compound, space group, case, method, remark, result, expt.
CaMg2Cu4, I4/mmm, "neutral Cu vacancy, 28-atom cell", r2SCAN meta-GGA, -, "near-Fermi-level density of states (DOS, window half-width ≈ 0.4 eV) 0.371 states/eV per atom", -
orthorhombic LaTaO4, -, "(110)-oriented surface, 7.6 Å film", GAM, doubtful: it includes the strain energy of another functional's geometry, E_surf 0.7 J m⁻², -
As1 Se3 Y4, #65, "I incorporated on the Se sublattice (site 1 of 2), 1 in 12", r2SCAN meta-GGA, -, substitution energy 2.5 eV, -
Al4 As1 P1 Sb2, #156, "(11-20)-oriented surface, 6.2 Å film", r2SCAN meta-GGA, -, E_surf 0.6 J m⁻², -
Y5RuIr4, P4/mmm, "(110) surface, 4.8 Å film", HSE06 hybrid DFT, -, vacuum work function 3.2 eV, -
InGa3Al3Sb7, P1, "neutral Sb vacancy (site 5 of 7), 28-atom cell", r²SCAN+D4, doubtful, cell spin magnetic moment 0.445 μ_B; highest spin moment of any atom 0.047 μ_B, -
Au3 Sn2 Sr1, #12, -, HISS, -, calculated bandgap 0.0 eV, -
Al4 As4 Se1 Zn1, #160, -, DFT (PBEsol), -, C13 37.79 GPa; C33 135.2 GPa; C44 32.80 GPa; ν_VRH 0.275; longitudinal wave velocity of the polycrystalline aggregate 5.457 km/s; polycrystalline shear wave velocity 3.041 km/s, -
TiRu3Al2, P4/mmm, -, SevenNet-l3i5 (machine-learned potential), -, E_form -0.7 eV atom⁻¹, -
Br1 H1 I1 Y1, -, "neutral H vacancy in a sheet, 36-atom cell", r²SCAN+rVV10, doubtful, ionisation energy 4.3 eV, -
La1 P1 S1 Y1, #160, "(11-20)-oriented surface, 4.0 Å film", HSE06 hybrid DFT, -, calculated bandgap 0.0 eV, -
Bi2 O10 Se3, #15, "Co incorporated on the Bi sublattice, 1 in 4", DFT (PBEsol), -, cell spin magnetic moment 4 μ_B; highest spin moment of any atom 2.752 μ_B, -
Al1 Be4 Co1, #216, "neutral Be-on-Al antisite defect, 48-atom cell, from the pure elements", HSE06 hybrid DFT, doubtful: it includes the strain energy of another functional's geometry, formation enthalpy 1.3 eV, -
TiNbMnRu, P4mm, "(110) surface, 19.3 Å film", r2SCAN meta-GGA, -, E_surf 2.8 J m⁻², -
As3 La8 P1 S4, #166, "N incorporated on the S sublattice (site 2 of 2), 1 in 8", DFT (PBEsol), -, substitution energy 2.5 eV, -
ordered MoSe1.5Te0.5, #10, "nanosheet, 1 layer", r²SCAN+D3(BJ), doubtful, ionisation energy 5.6 eV, -
As1 Ca1 Ni2 Si1, #107, -, HSE06 hybrid DFT, -, "near-Fermi-level density of states (DOS, window half-width ≈ 0.4 eV) 0.420 states/eV per atom", -
Pt1 Rh1, -, "slab cut parallel to the (10-11) plane, about 9 Å thick ({533} on the underlying cubic axes), with Ag for the outermost Pt", DFT (PBEsol), -, vacuum work function 4.9 eV, -
Ca4RhAg3, R-3m, -, PET-OMAD-S (machine-learned potential), -, shear modulus (VRH average) 20.98 GPa; Hill-averaged Young's modulus 55.01 GPa; C11 78.73 GPa; C12 35.75 GPa; C13 30.21 GPa; C33 86.29 GPa, -
Ga3As2Sb, R3, "neutral Ga vacancy (site 4 of 4), 24-atom cell", AM05, "doubtful: the moment doesn't fit the electron count, so bands are partly filled on this k-mesh", cell spin magnetic moment 0.773 μ_B; highest spin moment of any atom 0.119 μ_B, -
Ir1 Nb6 W1, #38, "neutral W-on-Ir antisite defect, 32-atom cell", r2SCAN meta-GGA, -, "near-Fermi-level density of states (DOS, window half-width ≈ 0.4 eV) 0.775 states/eV per atom", -
Se1 Sn1, #11, "nanosheet, 1 layer", r²SCAN+rVV10, -, average nearest-neighbor distance ⟨dNN⟩ 2.677 angstrom; vertical distance between the top and bottom atoms 2.839 angstrom; a-axis lattice constant 4.261 angstrom, -
Pt1 Sr2 Zn1, #11, "(100)-oriented surface, 11.5 Å film", HSE12, -, calculated bandgap 0.0 eV, -
LiFeCl4, I-4, "(100) surface, 8.4 Å film", HSE06 hybrid DFT, -, CBM depth below vacuum 5.4 eV, -
Ni4 Ti3, #148, "Rh incorporated on the Ti sublattice, 1 in 12", HSE06 hybrid DFT, -, substitution energy 0.2 eV, -
Ti3Ag, P4/nmm, -, r2SCAN meta-GGA, -, mean atomic volume 17 Å³ per atom, Ti3Ag (P4/mmm): volume 17.31 Å³/atom (diffraction)
Cd2STe, Cm, "neutral Cd vacancy (site 2 of 4), 32-atom cell", HSE06 hybrid DFT, "doubtful: the moment doesn't fit the electron count, so bands are partly filled on this k-mesh", calculated maximum gap around the Fermi energy 1.040 eV; calculated E_gap (HOMO-LUMO) 0.000 eV; cell spin magnetic moment 1 μ_B; highest spin moment of any atom 0.303 μ_B, -
Ca2PF, Pmmn, "(010) surface, 10.6 Å film", HSE12, -, ionisation energy 2.5 eV, -
O6 Sr1 Ta2, #162, "(10-11)-oriented surface, 10.4 Å film", HSE06 hybrid DFT, -, average nearest-neighbor distance ⟨dNN⟩ 1.967 angstrom; vertical distance between the film's topmost and bottommost nuclei 9.138 angstrom; minimum interatomic distance 1.793 angstrom, -
Ge1 Pd1 Ti1, #187, "(11-20)-oriented surface, 8.5 Å film", SevenNet-l3i5 (machine-learned potential), -, E_surf 1.3 J m⁻², -
ordered InSe0.875S0.125, #156, "neutral In vacancy (site 2 of 8), 48-atom cell", r²SCAN+D3(BJ)-ATM, doubtful, cell spin magnetic moment 0.333 μ_B; highest spin moment of any atom 0.024 μ_B, -
Ti7VC4, R3m, "neutral Ti vacancy (site 1 of 3), 24-atom cell", HSE06 hybrid DFT, -, "near-Fermi-level density of states (DOS, window half-width ≈ 0.4 eV) 0.396 states/eV per atom", -